First-principles data

| Crystal | Symmetry | Functional | Calculated electronic band gap [eV] | experiment |
|---|---|---|---|---|
| monoclinic Bi$_2$InO$_4$F | P2/m, monoclinic | hybrid DFT (HSE06) | 2.50 | - |
| tetragonal ThGeTe | I4/mmm, tetragonal | DFT (r2SCAN) | 0.00 | - |
| orthorhombic tin telluride SnTe | Pnma, orthorhombic | r2SCAN+rVV10 | 0.29 | SnTe (rock salt, Fm-3m): band gap = 0.18 eV |
| triclinic Ge$_{15}$VTe$_8$Se$_8$ | P1, triclinic | DFT (r2SCAN) | 0.71 | - |